DFT results

Compound; Symmetry; Theory; Calculated band gap [eV]; lab value
monoclinic TlGeBrF2; P2_1/m, #11; an optimally tuned hybrid with spin-orbit coupling; 4.72; -
orthorhombic InHfS3Cl; Pmma, #51; hybrid DFT (HSE06); 2.19; -
orthorhombic CuAl3P2S2; Pmn2_1, #31; DFT (r2SCAN); 1.54; -
half-Heusler TiIrSb; F-43m; hybrid DFT (HSE06); 1.70; optical gap 2.4 eV (diffuse reflectance)
trigonal AgScP2S6; P-31c, #163; hybrid DFT (HSE06); 2.96; -
tetragonal NiSn2; I4/mcm, #140; DFT (r2SCAN); 0.00; -
rhombohedral PbPdF6; R-3m, #166; r2SCAN+rVV10; 1.80; -
rhombohedral YGaS2; R3m, #160; DFT (r2SCAN); 1.43; -